{"formula": "BiNbTe₃Se", "sg": "Pmn2₁", "xc": "LDA", "remark": "doubtful: it includes the strain energy of another functional's geometry", "ΔH_f [eV/atom]": -0.25}
{"formula": "Ni₂In₃", "sg": "P3̄m1", "lab value": "formation enthalpy = -103.6 kJ/mol (298.15 K, experimental value quoted from Schmid)", "xc": "PBE", "remark": "doubtful: it includes the strain energy of another functional's geometry", "ΔH_f [eV/atom]": -0.17}